Computed values

HSE06 predicts that trigonal SnPtS2Se2 (space group P3m1) (remark: doubtful: the step to a band edge, which was taken from another method's bands, may not hold here) has a theoretical widest gap near the Fermi level of 1.047 eV and a theoretical gap between filled and empty levels of 1.047 eV. HSE06@PBE gives selenium substituting for chlorine in tetragonal CsTlClI (space group P4mm) (25% Se) a theoretical widest gap near the Fermi level of 1.976 eV, a theoretical gap between filled and empty levels of 0.741 eV, a net spin moment of the cell of 1 μB and a largest spin moment on one atom of 0.201 μB. PBE predicts that monoclinic ScAlN2 (space group Cm) has a theoretical widest gap near the Fermi level of 3.204 eV and a theoretical gap between filled and empty levels of 3.204 eV. PBEsol predicts that Si substituting for Ga in Sc2InGaN4 (space group R-3m) (1 in 4) has a theoretical widest gap near the Fermi level of 1.523 eV and a theoretical gap between filled and empty levels of 0.000 eV. PBEsol gives a neutral nitrogen self-interstitial in trigonal GaAlN2 (space group P3m1) (48-atom cell) a theoretical widest gap near the Fermi level of 1.532 eV and a theoretical gap between filled and empty levels of 0.000 eV. HSEsol gives a neutral silicon-on-germanium antisite defect (site 2 of 2) in orthorhombic GeSiO4 (space group Pmmm) (36-atom cell) a theoretical widest gap near the Fermi level of 5.005 eV and a theoretical gap between filled and empty levels of 5.005 eV. HSEsol predicts that a neutral indium-on-gallium antisite defect (site 2 of 2) in rhombohedral InGa2AlO6 (space group R3) (40-atom cell) has a theoretical widest gap near the Fermi level of 4.567 eV and a theoretical gap between filled and empty levels of 4.567 eV. r2SCAN gives orthorhombic Cd4S3Se (space group Pmm2) a theoretical widest gap near the Fermi level of 1.331 eV and a theoretical gap between filled and empty levels of 1.331 eV. PBE predicts that B3N2As (space group Cm) has a theoretical widest gap near the Fermi level of 0.784 eV and a theoretical gap between filled and empty levels of 0.784 eV. r²SCANh predicts that germanium substituting for nitrogen (site 1 of 2) in beta-Sn3N4 (1 in 16) has a theoretical widest gap near the Fermi level of 0.650 eV and a theoretical gap between filled and empty levels of 0.000 eV. Measurements on undoped Sn3N4 (γ, spinel, Fd-3m) find a band gap of 1.55 eV. GFN1-xTB (tight binding) gives a sheet of WSSe (under -1% of biaxial strain in its plane) a theoretical widest gap near the Fermi level of 2.249 eV and a theoretical gap between filled and empty levels of 2.249 eV. PBE+D3(BJ) gives cubic SnSi3C4 (space group P-43m) a theoretical widest gap near the Fermi level of 1.837 eV and a theoretical gap between filled and empty levels of 1.837 eV. HSE06@PBE predicts that Li2O (space group R-3m) (under +1.6% of biaxial strain in the (111) plane) has a theoretical widest gap near the Fermi level of 6.577 eV and a theoretical gap between filled and empty levels of 6.577 eV. Experiment gives unstrained Li2O (Fm-3m) an optical gap of 6.6 eV (optical absorption). HSE06 gives nitrogen substituting for oxygen (5-fold site) in rhombohedral BaSrTi2O6 (space group R3m) (16.7% N) (remark: doubtful) a theoretical widest gap near the Fermi level of 0.382 eV. In experiments on Ba0.5Sr0.5TiO3 (alloy, Pm-3m), the optical gap is 3.05 eV (film, spin-coated at 5500 rpm on Si(100), annealed 850 C, reflectance Tauc plot). HSE06 predicts that neutral copper in an interstitial position in trigonal Sc2InGaO6 (space group P-3m1) (30-atom cell) has a theoretical widest gap near the Fermi level of 1.609 eV and a theoretical gap between filled and empty levels of 0.000 eV. HSE06@PBE gives antimony substituting for arsenic in proustite (Ag3AsS3) (1 in 4) a theoretical widest gap near the Fermi level of 1.587 eV and a theoretical gap between filled and empty levels of 1.587 eV. In experiments on undoped Ag3AsS3 (R3c), the band gap is 2.0 eV (approximate). r2SCAN gives selenium substituting for bromine in cubic Na6O2BrCl (space group Fm-3m) (1 in 4) a theoretical widest gap near the Fermi level of 2.735 eV and a theoretical gap between filled and empty levels of 0.000 eV. PBE predicts that 6H-GeC (space group P63mc) has a theoretical widest gap near the Fermi level of 2.075 eV and a theoretical gap between filled and empty levels of 2.075 eV. HSE06 gives Sb substituting for Mo in WMoS4 (space group P-6m2) (under +2.25% of biaxial strain in the (0001) plane, 25% Sb) (remark: doubtful: the cells may be in different spin or electronic states, so their differences needn't come from the stated change) a theoretical widest gap near the Fermi level of 0.328 eV. Experiment gives undoped WMoS4 (alloy, P63/mmc) a band gap of 1.4 eV (photoluminescence at ambient conditions). PBE predicts that a neutral O vacancy in α-cristobalite SiO2 (space group P41212) (24-atom cell) has a theoretical widest gap near the Fermi level of 5.549 eV and a theoretical gap between filled and empty levels of 5.549 eV. Experiment gives undoped SiO2 (phase not stated) a band gap of 9.0 eV (indirect). SCAN gives a neutral tellurium-on-selenium antisite defect in a sheet of BiSbSeTe2 (35-atom cell) a theoretical widest gap near the Fermi level of 0.827 eV and a theoretical gap between filled and empty levels of 0.827 eV. WC predicts that monoclinic Ge3Si7 (space group Cm) (remark: doubtful) has a theoretical widest gap near the Fermi level of 0.513 eV and a theoretical gap between filled and empty levels of 0.513 eV. Measurements on Si0.70Ge0.30 (alloy, amorphous) find an optical gap of 1.5 eV (film, hydrogenated (a-Si1-xGex:H)). mBJ predicts that lanthanum substituting for zirconium in monoclinic ZrO2 (1 in 8) has a theoretical widest gap near the Fermi level of 4.199 eV and a theoretical gap between filled and empty levels of 0.101 eV. Experimentally, undoped ZrO2 (P21/c) has a band gap of 5.5 eV. HSE06 gives carbon substituting for nitrogen (next to 2 Ge and 2 Hf) in orthorhombic Hf3Ge3N8 (space group Imm2) (1 in 16) a theoretical widest gap near the Fermi level of 1.211 eV, a theoretical gap between filled and empty levels of 1.211 eV, a net spin moment of the cell of 1 μB and a largest spin moment on one atom of 0.400 μB.